First-principles data

formula & space group & case & functional & remark & work function [eV] & measured \\
\hline
RuAl (ruthenium aluminide) & Pm-3m & (2 -1 1)-oriented surface, unreconstructed, vicinal to Al-ended (100), lowest-energy edge termination in PBEsol at midway chemical potentials, whose least coordinated atom is Al with 6 neighbours, stoichiometric & DFT (PBEsol) & not checked against measurements & 4.3 & - \\
Cu & Fm-3m & (5 5 -1) surface, unreconstructed, vicinal to (110) & RPBE on rescaled PBEsol geometries & not checked against measurements & 4.2 & - \\
Al$_3$Ti (titanium trialuminide) & I4/mmm & (213) slab, outer planes as cut: Al/Al/Ti/Al at depths of 0.0/0.4/0.7/1.1 Å, axes: 3.8 × 3.8 × 8.6 Å & optB88-vdW//rev-vdW-DF2 & not checked against measurements & 4.2 & - \\
NbSi2 & P6422 & (11-21) surface, outer planes as cut: NbSi/Si/NbSi2/NbSi at depths of 0.0/0.1/0.4/0.8 Å & r²SCAN+rVV10//rev-vdW-DF2 & not checked against measurements & 4.4 & NbSi2 (P6222): work function = 4.34 eV \\
Ru(0001), with a full layer of H in fcc hollows & - & - & RPBE & - & 4.8 & - \\
CuAl (110) surface & C2/m & outer planes as cut: Cu/Al/Cu/Cu at depths of 0.0/0.4/0.6/1.0 Å, axes: 12.1 × 4.1 × 6.9 Å & rev-vdW-DF2 & not checked against measurements & 4.6 & - \\
Ni$_2$Al$_3$ (10-10) surface & P-3m1 & outer planes as cut: AlNi/Al/AlNi/AlNi at depths of 0.0/1.2/2.3/3.5 Å, axes: 4.0 × 4.0 × 4.9 Å & r²SCAN+rVV10//rev-vdW-DF2 & not checked against measurements & 4.7 & - \\
TiN (titanium nitride) & Fm-3m & (153) slab, unreconstructed, vicinal to N-ended (111), second lowest-energy edge termination in PBEsol at midway chemical potentials, whose least coordinated atom is N with 2 neighbours, stoichiometric & RPBE on rescaled PBEsol geometries & not checked against measurements & 5.7 & TiN (Fm-3m): work function = 3.74 eV \\
HfSi (hafnium monosilicide) & Pnma & (201) slab, outer planes as cut: Hf/Hf/HfSi/Si at depths of 0.0/0.1/0.7/1.4 Å, axes: 6.9 × 3.8 × 5.2 Å & rev-vdW-DF2 & not checked against measurements & 3.7 & - \\
Rh(111) with In in a quarter of its top layer & - & - & r²SCAN+rVV10 & the slab's magnetism may be an artefact; the added element's arrangement is assumed & 4.8 & - \\
CoSi$_2$ (cobalt disilicide) & - & (110) slab, unreconstructed fluorite lattice, miscut from (111), terraces capped by a whole Si-Co-Si triple layer, energetically preferred edge in PBEsol with chemical potentials halfway between their limits, 6-coordinate Co as the most undercoordinated atom, bulk stoichiometry preserved & r²SCAN+rVV10 on rescaled PBEsol geometries & not checked against measurements & 5.0 & - \\
IrSi & Pnma & (102) surface, outer planes as cut: Si/Ir/Ir/Si at depths of 0.0/0.6/1.1/1.7 Å, axes: 5.6 × 3.3 × 6.3 Å & r²SCAN+rVV10//rev-vdW-DF2 & not checked against measurements & 5.0 & IrSi (Pnma): work function = 5.08 eV (photoemission in UHV) \\
VAl3 & I4/mmm & (103) surface, outer planes as cut: Al/V/Al/Al at depths of 0.0/0.6/1.1/1.7 Å, axes: 3.8 × 3.8 × 8.3 Å & RPBE//rev-vdW-DF2 & not checked against measurements & 4.2 & - \\
RhSi (rhodium silicide) & Pnma & (011) slab, outer planes as cut: Rh2/Rh2/Si2/Si2 at depths of 0.0/0.3/1.0/2.1 Å, axes: 5.6 × 3.1 × 6.4 Å & rev-vdW-DF2 & not checked against measurements & 4.9 & - \\
Rh$_2$Si (012) surface & Pnma & outer planes as cut: Rh/Rh/Rh/Rh at depths of 0.0/0.1/0.7/0.8 Å, axes: 5.5 × 3.9 × 7.4 Å & r²SCAN+rVV10//rev-vdW-DF2 & not checked against measurements & 4.7 & - \\
VSi$_2$ (vanadium disilicide) & P6$_2$22 & (10-13) slab, outer planes as cut: Si/V2/Si/Si2 at depths of 0.0/0.3/0.7/1.0 Å & rev-vdW-DF2 & not checked against measurements & 4.2 & VSi2 (P6222): work function = 3.2 eV (298 K) \\
Mo & Im-3m & (7 7 -2) surface, unreconstructed, vicinal to (110) & r²SCAN+rVV10 on rescaled PBEsol geometries & not checked against measurements & 4.4 & - \\
PtSi & Pnma & (102) surface, outer planes as cut: Pt/Si/Pt/Si at depths of 0.0/0.6/0.7/1.0 Å, axes: 5.7 × 3.6 × 6.0 Å & rev-vdW-DF2 & not checked against measurements & 5.0 & PtSi (Pnma): work function = 4.97 eV \\
Ti (titanium) & P6$_3$/mmc & (0001) slab, non-reconstructed & LDA on rescaled PBEsol geometries & not checked against measurements & 4.7 & Ti (hcp, P63/mmc): work function = 4.45 eV ((0001) face) \\
Ta(110) with Au in a quarter of its top layer & - & - & RPBE & the added element's arrangement is assumed & 4.3 & - \\
Mo$_3$Si (trimolybdenum silicide) & Pm-3n & (210) slab, outer planes as cut: Si/Mo/Mo4Si/Mo at depths of 0.0/0.5/1.1/1.6 Å & optB88-vdW//rev-vdW-DF2 & not checked against measurements & 4.7 & - \\
RhAl (rhodium aluminide) & Pm-3m & (111) slab, outer planes as cut: Rh/Al/Rh/Al at depths of 0.0/0.9/1.7/2.6 Å & optB88-vdW//rev-vdW-DF2 & not checked against measurements & 4.9 & - \\
ZrSi2 & Cmcm & (110) surface, outer planes as cut: Si/Si/Si/Si at depths of 0.0/0.7/1.1/1.8 Å, axes: 3.7 × 14.8 × 3.7 Å & optB88-vdW//rev-vdW-DF2 & not checked against measurements & 5.0 & ZrSi2 (Cmcm): work function = 3.9 eV \\
PtAl$_2$ (platinum dialuminide) & Fm-3m & (111) slab, outer planes as cut: Pt/Al/Al/Pt at depths of 0.0/0.9/2.6/3.4 Å & optB88-vdW//rev-vdW-DF2 & not checked against measurements & 4.8 & - \\